Simulation summary

Mg6Al2N [Fm-3m, No. 225] / PET-OMAD-S (machine-learned potential) (remark: without LO-TO splitting) / highest zone-center phonon frequency: 464 cm⁻¹
SrIn2H2 [P-3m1, No. 164] / PET-OMAD-S (machine-learned potential) (remark: without LO-TO splitting) / highest zone-center phonon frequency: 1088 cm⁻¹
Mg3Pt2Cu [P4/mmm, No. 123] / HSE06 hybrid DFT (remark: without LO-TO splitting) / highest zone-center phonon frequency: 320 cm⁻¹
La4Mg3Ga [R-3m, No. 166], external pressure of 1 GPa / PET-OMAD-S (machine-learned potential) (remark: without LO-TO splitting) / highest zone-center phonon frequency: 206 cm⁻¹
Sr4PtPd [C2/m, No. 12], lattice parameters set to Ba4PtPd values / r2SCAN meta-GGA (remark: without LO-TO splitting) / highest zone-center phonon frequency: 112 cm⁻¹
Si2Sb2TeSe5 [P1, No. 1], external pressure of 1 GPa / r2SCAN+D3(BJ) (remark: without LO-TO splitting) / highest zone-center phonon frequency: 539 cm⁻¹
Ti2ZrNi4Sb4 [I-42m, No. 121] / HSE06 hybrid DFT (remark: without LO-TO splitting) / highest zone-center phonon frequency: 276 cm⁻¹
Co2GaGe [Fm-3m, No. 225], biaxial ε_∥ = +4.5%, (001) plane / DFT (PBEsol) (remark: without LO-TO splitting) / highest zone-center phonon frequency: 224 cm⁻¹
TiO2(B) [C2/m, No. 12] / r2SCAN meta-GGA (remark: without LO-TO splitting) / highest zone-center phonon frequency: 852 cm⁻¹ [measured: TiO2 (C2/m): highest zone-centre phonon 857 cm⁻¹ (nanostructure, Raman spectroscopy)]
Cu2Te2S [C2/m, No. 12], biaxial ε_∥ = +3%, (001) plane / r2SCAN meta-GGA (remark: without LO-TO splitting) / highest zone-center phonon frequency: 255 cm⁻¹
Ba2Bi3 [Immm, No. 71], biaxial ε_∥ = -1%, (001) plane / r2SCAN meta-GGA (remark: without LO-TO splitting) / highest zone-center phonon frequency: 108 cm⁻¹
CdO [Fm-3m], +2.4% biaxial strain in the (001) plane, other dimensions held / HISS (remark: without LO-TO splitting) / highest zone-center phonon frequency: 261 cm⁻¹ [measured: unstrained CdO (rocksalt, Fm-3m): highest zone-centre phonon 262 cm⁻¹ (infrared measurements)]
Ga4NAs2Sb [I-42m] / DFT (PBEsol) (remark: without LO-TO splitting) / highest zone-center phonon frequency: 522 cm⁻¹
ordered AlP0.75Sb0.25 [Amm2, No. 38] / r2SCAN meta-GGA (remark: without LO-TO splitting) / highest zone-center phonon frequency: 433 cm⁻¹
As4Se5 [P2_1/m, No. 11] / r2SCAN+D3(BJ) (remark: without LO-TO splitting) / highest zone-center phonon frequency: 256 cm⁻¹
AgZnSn [F-43m, No. 216] / HSE06 hybrid DFT (remark: without LO-TO splitting) / highest zone-center phonon frequency: 147 cm⁻¹
SrRu2O6 [P-31m], -1.5% biaxial strain in the (0001) plane / DFT (PBEsol) (remark: without LO-TO splitting) / highest zone-center phonon frequency: 644 cm⁻¹ [measured: unstrained SrRu2O6 (layered hexagonal, Ru honeycomb, P-31m): highest zone-centre phonon 632.5 cm⁻¹ (powder, 300 K, polarized Raman)]
SrCa5P3At3 [Cm, No. 8] / r2SCAN meta-GGA (remark: without LO-TO splitting) / highest zone-center phonon frequency: 267 cm⁻¹
ZrPd2O6 [P-31m, No. 162], under uniaxial strain of +1% in the [1-100] direction / r2SCAN meta-GGA (remark: without LO-TO splitting) / highest zone-center phonon frequency: 725 cm⁻¹
Co4PtAl5 [P4/mmm], +3.38% shear strain between [110] and [001] / DFT (PBEsol) (remark: without LO-TO splitting) / highest zone-center phonon frequency: 414 cm⁻¹
TaNb2Si3C6 [P3m1, No. 156] / PET-MAD-S 1.6 (machine-learned potential) (remark: without LO-TO splitting) / highest zone-center phonon frequency: 836 cm⁻¹
Ga2Al2BAs5 [R3m, No. 160], biaxial ε_∥ = +0.5%, (10-10) plane / DFT (PBEsol) (remark: without LO-TO splitting) / highest zone-center phonon frequency: 625 cm⁻¹
In2Ga3P4Sb [R3m, No. 160], biaxial ε_∥ = +1.6%, (0001) plane / SOGGA (remark: without LO-TO splitting) / highest zone-center phonon frequency: 358 cm⁻¹
Ti2CSb [P63/mmc] / r2SCAN meta-GGA (remark: without LO-TO splitting) / highest zone-center phonon frequency: 586 cm⁻¹